Simulation summary

We ran PET-MAD-S 1.6 (machine-learned potential) on ZnCuS2 (P3m1, #156) and found that its bulk modulus is 78 GPa. As measured, CuTi (P4/nmm) has a formation enthalpy of -22.25 kJ/mol, or -0.1153 eV/atom (calorimetry). When CuTi (P3m1, #156) is calculated with GGA-PBEsol, the formation energy is 0.09 eV/atom.